* monoclinic Ti<sub>4</sub>Si<sub>2</sub>SnPb (space group P2/m, monoclinic): LDA volume per atom 17.9 A^3/atom
* orthorhombic PbBe<sub>3</sub>S<sub>3</sub>Se (space group Pmm2, orthorhombic): PET-OMat-S (machine-learned potential) volume per atom 19.1 A^3/atom
* Nb (space group Fm-3m): r²SCAN volume per atom 18.7 A^3/atom; vs experiment: Nb (Im-3m): volume 17.98 Å³/atom (diffraction)
* cubic MgLa<sub>3</sub>Ru (space group Pm-3m, cubic): LDA volume per atom 31.6 A^3/atom
* orthorhombic CO<sub>2</sub> (space group Pnma, orthorhombic): MACE-MPA-0+D3(BJ) (machine-learned potential) (remark: doubtful: it relaxed to a cell whose proportions differ from the given one's by over 8%) volume per atom 18.0 A^3/atom; vs experiment: CO2 (Pa-3): volume 14.82 Å³/atom (150 K, diffraction)
* monoclinic GeIBr<sub>2</sub> (space group C2/m, monoclinic): r2SCAN+D3(BJ) volume per atom 38.2 A^3/atom
* tetragonal Pt<sub>3</sub>In (space group I4/mmm, tetragonal): PET-OMat-S (machine-learned potential) volume per atom 16.7 A^3/atom; vs experiment: Pt3In (Pm-3m): volume 15.86 Å³/atom (diffraction)
* tetragonal ZnTa<sub>2</sub>O<sub>6</sub> (space group P4<sub>2</sub>/mnm, tetragonal): r²SCAN volume per atom 11.5 A^3/atom; vs experiment: ZnTa2O6 (Pbcn): volume 11.32 Å³/atom (diffraction)
* rhombohedral Sc<sub>2</sub>NiAlO<sub>6</sub> (space group R3, rhombohedral): CHGNet 0.3.0 (machine-learned potential) volume per atom 10.5 A^3/atom
* Co3Ga2Al2 (space group R-3m): PET-OMat-S (machine-learned potential) volume per atom 13.1 A^3/atom
* Sn4BiAs2 (space group P1): GGA-PBEsol volume per atom 29.9 A^3/atom
* hexagonal SrRuO<sub>3</sub> (space group P6<sub>3</sub>mc, hexagonal), external pressure of 15 GPa: HSEsol volume per atom 11.4 A^3/atom; vs experiment: SrRuO3 (Pnma) at ambient pressure: volume 12.08 Å³/atom (diffraction)